Calculated properties

When Te2Tl2Y5 in No. 64 is calculated with r2SCAN+rVV10, the largest local moment is 0.32 Bohr magnetons, the spontaneous magnetization is 0.14 T, the spin polarization ratio at the Fermi energy (absolute value) is 93 % and the energy of the lowest non-ferromagnetic order relative to the ferromagnetic state is 17 meV per magnetic atom.

When ReB2-type manganese diboride is calculated with DFT (r2SCAN), the largest local moment is 0.60 Bohr magnetons, the spontaneous magnetization is 0.00 T, the spin polarization ratio at the Fermi energy (absolute value) is 0.00 % and the energy of the lowest non-ferromagnetic order relative to the ferromagnetic state is -11 meV per magnetic atom. As measured, MnB2 (AlB2 type, P6/mmm) has a saturation moment per atom of 0.0633 μB. As measured, MnB2 (P6/mmm) has an ordered moment of 2.6 μB (for Mn, 77 K).

When Zn7Ni8CrO16 in C2/m is calculated with r2SCAN+U, the largest local moment is 3.12 Bohr magnetons, the spontaneous magnetization is 0.00 T and the energy of the lowest non-ferromagnetic order relative to the ferromagnetic state is -18 meV per magnetic atom.

We ran DFT (r2SCAN) on Fe3Ni4Ga in I4/mmm and found that its largest local moment is 3.04 Bohr magnetons, its spontaneous magnetization is 1.41 T, its spin polarization ratio at the Fermi energy (absolute value) is 45 % and its energy of the lowest non-ferromagnetic order relative to the ferromagnetic state is 80 meV per magnetic atom.

We ran DFT (r2SCAN) on GdGa4 in Imma and found that its largest local moment is 7.09 Bohr magnetons, its spontaneous magnetization is 0.00 T, its spin polarization ratio at the Fermi energy (absolute value) is 0.00 % and its energy of the lowest non-ferromagnetic order relative to the ferromagnetic state is -21 meV per magnetic atom.

We ran DFT (r2SCAN) on Be3Cd4P16Sn8Ti in No. 82 and found that its largest local moment is 1.03 Bohr magnetons, its spontaneous magnetization is 0.00 T and its energy of the lowest non-ferromagnetic order relative to the ferromagnetic state is -34 meV per magnetic atom.

When Ba2BiFeS5 in No. 62 is calculated with r2SCANh, the largest local moment is 3.62 Bohr magnetons, the spontaneous magnetization is 0.00 T and the energy of the lowest non-ferromagnetic order relative to the ferromagnetic state is -9 meV per magnetic atom. In the lab, Ba2BiFeS5 (Pnma) shows an ordered moment of 3.78 μB (for Fe, at a low temperature, by neutron diffraction, on a powder).

When RbV5Se8 in C2/m is calculated with r2SCAN+rVV10 (remark: the magnetic order is undecided), the largest local moment is 1.83 Bohr magnetons, the spontaneous magnetization is 0.08 T, the spin polarization ratio at the Fermi energy (absolute value) is 79 % and the energy of the lowest non-ferromagnetic order relative to the ferromagnetic state is -6 meV per magnetic atom.

We ran DFT (r2SCAN) on Sr23Zr4TiO32 in Cmmm and found that its largest local moment is 1.37 Bohr magnetons, its spontaneous magnetization is 0.00 T and its energy of the lowest non-ferromagnetic order relative to the ferromagnetic state is -1 meV per magnetic atom.

We ran DFT (r2SCAN) on NiPd4 in No. 139 and found that its largest local moment is 1.11 Bohr magnetons, its spontaneous magnetization is 0.36 T, its spin polarization ratio at the Fermi energy (absolute value) is 63 % and its energy of the lowest non-ferromagnetic order relative to the ferromagnetic state is 17 meV per magnetic atom.

We ran DFT (r2SCAN) on Co2NbY2 in No. 71 and found that its largest local moment is 0.91 Bohr magnetons, its spontaneous magnetization is 0.00 T, its spin polarization ratio at the Fermi energy (absolute value) is 0.00 % and its energy of the lowest non-ferromagnetic order relative to the ferromagnetic state is -10 meV per magnetic atom.

When AlLaLi in No. 74 is calculated with DFT (r2SCAN) (remark: the magnetic order is undecided), the largest local moment is 0.07 Bohr magnetons, the spontaneous magnetization is 0.04 T and the spin polarization ratio at the Fermi energy (absolute value) is 12 %.